Relaxed structures from a DFT study of interstitial H in GeSe (Pnma)

They can include metastable forms and reference structures, such as a clean host or a free molecule. Learned potentials proposed many of the starting structures, and made any amorphous part.

A periodic cell (Ge24HSe24, atomic moments summing to 0.7 μB), relaxed in r2SCAN+rVV10 with forces of up to 0.18 eV/Å left:
49
Lattice="0 -3.7969 -9.0978 0 -11.3908 0 -10.9665 0 -4.5489" pbc="T T T"
H -6.776 -10.439 -11.636
Se -9.176 -12.311 -11.517
Se -9.205 -8.59 -11.536
Se -9.157 -4.756 -11.489
Ge -6.736 -11.989 -10.863
Ge -6.787 -8.802 -10.862
Ge -6.736 -4.705 -10.649
Ge -1.308 -12.442 -9.601
Ge -1.319 -8.6 -9.615
Ge -1.359 -4.834 -9.612
Se -7.268 -6.6 -9.056
Se -7.249 -2.807 -9.064
Se -3.777 -12.448 -9.013
Se -7.266 -10.408 -8.963
Se -3.784 -8.673 -9.023
Se -3.83 -4.86 -9.019
Ge -9.735 -2.83 -8.654
Ge -9.789 -10.448 -8.561
Ge -9.744 -6.624 -8.627
Ge -4.112 -10.572 -7.332
Ge -4.141 -6.79 -7.346
Ge -4.154 -2.962 -7.347
Se -9.44 -12.35 -6.905
Se -9.434 -8.53 -6.921
Se -9.494 -4.698 -6.948
Se -1.656 -6.716 -6.752
Se -1.637 -10.534 -6.743
Ge -6.991 -4.665 -6.692
Se -1.681 -2.922 -6.739
Ge -6.939 -8.491 -6.49
Ge -6.935 -12.306 -6.442
Ge -1.318 -8.62 -5.083
Ge -1.347 -4.807 -5.064
Ge -1.373 -12.42 -5.038
Se -7.193 -6.562 -4.935
Se -7.144 -10.398 -4.752
Se -7.138 -2.849 -4.807
Se -3.853 -12.434 -4.483
Se -3.786 -8.632 -4.501
Se -3.812 -4.861 -4.486
Ge -9.592 -6.683 -4.121
Ge -9.533 -2.861 -4.075
Ge -9.548 -10.459 -4.039
Ge -4.206 -10.529 -2.823
Ge -4.044 -6.763 -2.798
Ge -4.247 -2.968 -2.822
Se -1.719 -10.532 -2.188
Se -1.603 -6.733 -2.192
Se -1.759 -2.921 -2.187
